First-principles data

cubic BiAlO₃, at 2.5 gigapascals
functional: RPBE
remark: doubtful: it includes the strain energy of another functional's geometry
enthalpy with the R3c phase taken as zero: 33.45 meV/atom

TlCl (Cmcm)
functional: rev-vdW-DF2
V/N: 30.5 Å3/atom
experiment: TlCl (Pm-3m): volume 29.68 Å³/atom (diffraction)

Co₂FeZn (P4/mmm)
functional: PBE
ΔEf: -0.04 eV/atom

YScSi2O7 (C2), +1.6% biaxial strain in the (100) plane
functional: PBEsol
V/N: 12.4 Å3/atom

W₃Mo₅N₈ (P-3m1), -3% isotropic strain within the (0001) plane
functional: PBEsol
V/N: 9.5 Å3/atom

fluorite-type MgF₂, uniaxial [110] strain of -3%
functional: PBE
strain energy Es: 1.021 meV/atom
σ (uniaxial, tension positive): -1.023 GPa

B2 AuCd (Pm-3m)
functional: r²SCAN
V/N: 18.9 Å3/atom
experiment: volume 18.30 Å³/atom (diffraction)

PbLa2ZrO6 (R32)
functional: PBEsol
ΔEf: -2.73 eV/atom

ScBa₂NbO₆ (P4/mmm)
functional: r²SCAN
V/N: 14.0 Å3/atom

PtOTe (P3m1)
functional: rVV10
remark: without LO-TO splitting
highest Γ-point phonon frequency: 285 cm-1

GeBiSbSe4 (I-4m2)
functional: PET-MAD-S 1.6 (machine-learned potential)
ΔEf: -0.17 eV/atom

Ta₂PdS₆, sheet
functional: r²SCAN
WF: 5.54 eV

Zn₂Hg₄S₃Te₃ (P3m1), in the unit cell of Cd₂Hg₄S₃Te₃
functional: PBEsol
nearest-neighbor distance averaged over all atoms: 2.617 Å
⟨d⟩ from the Zn site to its 4 NNs: 2.573 Å

rock-salt ZrN
functional: r²SCAN
density of electronic states g(E) within roughly 0.4 eV on either side of the Fermi level: 0.306 states/eV per atom

W₇Mo (P-4m2)
functional: PBEsol
V/N: 15.9 Å3/atom

LiHgSi12 (P6/mmm)
functional: GFN1-xTB (tight binding)
remark: without LO-TO splitting
highest Γ-point phonon frequency: 542 cm-1

RhPt₂ (P-3m1), +0.75% isotropic strain within the (0001) plane
functional: PBE
a-axis length: 2.798 Å
c-axis lattice parameter: 6.739 Å
ρ: 17.92 g/cm^3
nearest-neighbor distance averaged over all atoms: 2.739 Å
shortest Rh–X distance (X in the first shell): 2.739 Å
longest Rh–neighbour distance in the first coordination sphere: 2.798 Å

InAl₄Sb₅ (R3m), in the unit cell of InGa₄Sb₅
functional: PBEsol
hole effective mass (harmonic mean over directions): 0.170 m0

LiCrOS (P3m1)
functional: PBEsol
remark: not the ground state
hole effective mass (harmonic mean over directions): 2.118 m0

PbSnSe₂ (R-3m)
functional: PET-OMat-S (machine-learned potential)
C44: 38.39 GPa

Pb2SnZrO6 (P4/mmm)
functional: revTPSS
remark: doubtful: it includes the strain energy of another functional's geometry
ΔEf: -1.96 eV/atom

Zn₂SSe (P3m1), -1.5% isotropic strain within the (0001) plane
functional: Stillinger-Weber (force field)
V/N: 21.0 Å3/atom

SrZn₂Sb₂ (P-3m1)
functional: PBE
V/N: 28.0 Å3/atom
experiment: volume 27.06 Å³/atom (diffraction)

MoZn₃ (Pm-3m)
functional: r²SCAN
density of electronic states g(E) within roughly 0.2 eV on either side of the Fermi level: 0.215 states/eV per atom
arithmetic mean of the Voigt and Reuss shear moduli: 88.06 GPa
VRH Young's modulus: 221.8 GPa
C11: 245.4 GPa
C12: 107.8 GPa
C44: 103.9 GPa